Calculated properties

Measurements on NaBiS2 (alloy, Fm-3m) find a band gap of 1.4 eV (nanostructure, optical absorption). With HSE, we obtain for sodium bismuth sulfide [P-6m2] (on the lattice of InBiS2) a calculated band gap of 1.7 eV.
With LDA, we obtain for C2 Ca1 In2 [P2/m] (on the lattice of CaGa2C2) a calculated band gap of 0.0 eV.
Calculations on Co4 In1 Tl1 [P-6m2] (at 2 GPa) with LDA yield a calculated band gap of 0.0 eV.
With GGA-PBEsol, we obtain for Mg2 Pd1 Zn1 [P4/mmm] (-0.5% uniaxial strain along [001]) a calculated band gap of 0.0 eV.
With MS2, we obtain for Ta2S5 [C2/m] a calculated band gap of 0.0 eV.
With B3LYP, we obtain for Cd1 Mg2 Se1 Te2 [P3m1] a calculated band gap of 2.4 eV.
In the lab, unstrained ZrO2 (tetragonal, P42/nmc) shows a band gap of 5.8 eV. Calculations on t-zirconium oxide (-3.6% biaxial strain in the (001) plane, other dimensions held) with GGA-PBE yield a calculated band gap of 4.3 eV.
With r2SCANh+SOC, we obtain for ordered Sc₀.₅Al₀.₅N [P3m1] (on the lattice of GaAlN2) a calculated band gap of 4.2 eV.
Calculations on Pt2 Sn1 Te6 [P-3m1] (-1% uniaxial strain along [1-100]) with r2SCAN+D3(BJ) yield a calculated band gap of 0.0 eV.
As measured, HgGa2S4 (thiogallate, I-4) has a band gap of 2.79 eV (300 K, indirect, optical). With HSE06@PBE, we obtain for mercury thiogallate [C2] a calculated band gap of 2.6 eV.
Calculations on Hf1 N3 Nb1 W1 [Imm2] with GGA-PBEsol yield a calculated band gap of 0.0 eV.
Calculations on Mg2HfSiO6 [R3] with GW (G₀W₀@PBE) yield a calculated band gap of 6.9 eV.
With LDA, we obtain for K1 La1 O6 Ti2 [I-42m] a calculated band gap of 1.9 eV.
Calculations on lead diselenite [P2₁/c] with GGA-PBEsol yield a calculated band gap of 3.0 eV.
With rSCAN, we obtain for As2 Ga1 In2 Sb1 [Cm] a calculated band gap of 0.0 eV.
In the lab, AgCl (Fm-3m) shows a band gap of 3.27 eV (indirect). Calculations on rock-salt silver(I) chloride with HSE06@PBE yield a calculated band gap of 2.3 eV.
When WSSe (P3m1) is measured, the optical gap is 1.9 eV (film, 1 layer, 0 K, photoluminescence). Calculations on WSSe [P-3m1] with HSE06@PBE yield a calculated band gap of 1.2 eV.
With rev-vdW-DF2, we obtain for O8 Sn1 Zr3 [Amm2] (on the lattice of CeZr3O8) a calculated band gap of 2.5 eV.
With HSE03, we obtain for Au1 Cr1 Te2 [P-3m1] a calculated band gap of 0.0 eV.
In the lab, HfS2 (P-3m1) shows a band gap of 2.0 eV (1T layered). With LDA (VWN), we obtain for 1T-hafnium disulphide a calculated band gap of 0.7 eV.
Calculations on Ru1 Si2 [Fm-3m] (on the lattice of NiSi2) with GGA-PBEsol yield a calculated band gap of 0.0 eV.
Calculations on Br2 H1 Mg1 Rb1 [Pmmm] with LDA yield a calculated band gap of 3.9 eV.
With PBE+D3(BJ), we obtain for Al1 In1 Mg1 O4 [Imma] a calculated band gap of 2.7 eV.
As measured, LaH3 (Fm-3m) has an optical gap of 1.87 eV. Calculations on cubic lanthanum trihydride with GGA-PBE yield a calculated band gap of 0.0 eV.